| Compound | Space group | Method | Remark | Result | experiment |
|---|---|---|---|---|---|
| Ge7 Ni1 Sn24 Te32 | R3m | r²SCAN+rVV10 | the magnetic order is undecided | largest atomic moment 1.20 μB; magnetisation 0.00 T; size of the spin polarisation at Fermi level 0.00 %; lead of parallel spins over the best other order -3 meV per magnetic atom | - |
| Cd3 Ru1 Se16 Zn12 | I-42m | r²SCANh | - | largest atomic moment 1.33 μB; magnetisation 0.03 T | - |
| inverse Heusler Fe2CoSi | - | DFT-r2SCAN | - | largest atomic moment 2.81 μB; magnetisation 1.42 T; size of the spin polarisation at Fermi level 13 %; lead of parallel spins over the best other order 126 meV per magnetic atom | saturation moment per atom = 1.248 μB (inverse Heusler Xa (Hg2CuTi type)) |
| Cr1 Ni3 Sb4 | P-3m1 | DFT-r2SCAN | the magnetic order is undecided | largest atomic moment 3.36 μB; magnetisation 0.30 T; size of the spin polarisation at Fermi level 12 %; lead of parallel spins over the best other order 2 meV per magnetic atom | - |